First-principles data

Within PBEsol, ordered Sn0.5Ge0.5O2 [P2/c, monoclinic] (-3.6% biaxial strain in the (100) plane, other dimensions held) is found to have a lowest optical phonon at the zone centre (negative if imaginary) of 145.3 cm⁻¹, a mean electronic relative permittivity of 4.397 and a long-wavelength refractive index (mean over directions) of 2.097.
Within PBEsol, TiSiC2 [P3m1] (remark: doubtful) is found to have a hole mass (harmonic mean over directions) of 2.953 m_e.
Within r2SCAN, B3 AlAs (+4.5% shear strain between [110] and [001]) is found to have an energy relative to the unstrained cell of 8.478 meV/atom and a shear stress of 2.639 GPa.
W2MoN3 [Imm2] (-1.2% biaxial strain in the (001) plane) was studied in PBEsol, where its volume equals 9.9 Å³ per atom.
AlTi2La3O9 [P4/mmm, tetragonal] (at 16 GPa) was studied in PET-OMat-S (machine-learned potential), where its volume equals 11.1 Å³ per atom.
Within r2SCAN, a 2D sheet of ZrSe2 is found to have a lowest optical phonon at the zone centre (negative if imaginary) of 110.8 cm⁻¹.
ordered Sc0.5In0.5N [R-3m, rhombohedral] (-0.8% biaxial strain in the (0001) plane) was studied in r2SCAN, where its mean electronic relative permittivity equals 8.010.
wurtzite SiGe [P63mc] was studied in r2SCAN, where its bulk modulus equals 84 GPa.
Within PET-OMat-S (machine-learned potential), ordered Sn0.375Ge0.375Si0.25 [P3m1, trigonal] (at 3 GPa) is found to have a volume of 25.8 Å³ per atom.
Within PBE, ordered Y3Sc0.5In0.5N4 [C2/m, monoclinic] (+0.75% uniaxial strain along [001]) is found to have a lattice constant a of 22.27 Å, a lattice constant b of 3.420 Å, a lattice constant c of 5.991 Å, a density of 5.891 g/cm³, a mean distance to the nearest neighbour of 2.394 Å and a shortest distance from Y to its first shell of neighbours of 2.372 Å.
Within r2SCAN+D4, Cu2S [P43212, tetragonal] is found to have a volume of 14.3 Å³ per atom. Experiment gives Cu2S (P43212) a volume of 15.02 Å³/atom (diffraction).
TaAlO4 [Cmc21, orthorhombic] was studied in r2SCAN, where its computed band gap equals 3.85 eV.
ordered Sn1.5Ge0.5Pb [Imm2, orthorhombic] was studied in RPBE, where its volume equals 37.9 Å³ per atom.
NbTi3N4 [I4/mmm, tetragonal] (+1% biaxial strain in the (110) plane) was studied in GFN1-xTB (tight binding), where its volume equals 8.6 Å³ per atom.
Al4Fe8Y [I4/mmm, tetragonal] was studied in PBE, where its volume equals 13.7 Å³ per atom.
Within WC, Ba2ZrSnO6 [P4/mmm] (-1.5% biaxial strain in the (100) plane) is found to have an energy relative to the unstrained cell of 7.685 meV/atom and a mean in-plane stress, positive in tension of -5.827 GPa.
Within PBE+D3(BJ), LiInO2 [P4/nmm] (+1.5% biaxial strain in the (001) plane, other dimensions held) (remark: doubtful) is found to have a mean electronic relative permittivity of 4.643.
Within PBE, ordered Mg0.5Zn0.5O [P1, triclinic] (Cm order with 58% unlike pairs) is found to have a volume of 12.3 Å³ per atom.
Within PBE, BaCaTi2O6 [Imm2] (-3% uniaxial strain along [100], other dimensions held) (remark: doubtful) is found to have a longest distance from Ti to its first shell of neighbours of 2.149 Å.
Within r2SCAN, Li2TaNbO6 [R-3] is found to have a computed band gap of 3.20 eV.
cubic TiB [Fm-3m, cubic] (on the lattice of TiC) was studied in PBE, where its density of states within about 0.2 eV of the Fermi level equals 0.516 states/eV per atom and its mean Fermi velocity equals 6.355 10⁵ m/s.
HfSiO4 [I41md, tetragonal] (at 5 GPa) was studied in LDA, where its volume equals 9.7 Å³ per atom. In experiments on HfSiO4 (I41/amd) at ambient pressure, the volume is 10.73 Å³/atom (diffraction).
Al3PAs2 [I-4m2, tetragonal] (-0.75% uniaxial strain along [100]) was studied in GFN1-xTB (tight binding), where its energy relative to the unstrained cell equals 0.336 meV/atom and its uniaxial stress, positive in tension equals -0.674 GPa.
CuPt-ordered InP0.5As0.5 [R3m, rhombohedral] (+1% uniaxial strain along [0001]) was studied in PBE0, where its computed smallest direct gap equals 1.181 eV.
Within r2SCAN, a 2D sheet of WNbS2Te2 is found to have a mean distance to the nearest neighbour of 2.529 Å, a height between the outermost atoms of 3.359 Å, a lattice constant a of 3.464 Å, a lattice constant b of 6.008 Å and a mean distance from the Nb site to its 3 nearest neighbours of 2.458 Å.
Within PBEsol, chalcopyrite CuInSe2 [I-42d] (-0.5% biaxial strain in the (001) plane) is found to have a volume of 24.0 Å³ per atom. Experimentally, unstrained CuInSe2 (I-42d) has a volume of 24.26 Å³/atom (diffraction).
Al2Ga2AsN3 [Fmm2, orthorhombic] was studied in HSE06@PBE, where its computed band gap equals 1.37 eV.
Within r2SCAN, Nb2TiN3 [Immm, orthorhombic] is found to have a formation energy of -1.41 eV per atom.
Within MACE-MPA-0 (machine-learned potential), Zn2Mn3Cr3C2 [P-4m2, tetragonal] is found to have a formation energy of -0.01 eV per atom.
Within PBEsol, NiCoFe [P3m1, trigonal] (+3.6% shear strain between [0001] and [1-100]) is found to have a magnetic moment of 1.61 μB per atom. As measured, unstrained Fe0.333Co0.333Ni0.333 (alloy, Fm-3m) has a saturation moment per atom of 1.702 μB (5 K, SQUID magnetometry).
Within PBEsol, Ag3Sb [P63/mmc, hexagonal] (remark: doubtful) is found to have a density of states within about 0.2 eV of the Fermi level of 0.188 states/eV per atom.
Within PBE, BaFe4B [Pnma] is found to have a formation energy of 0.23 eV per atom.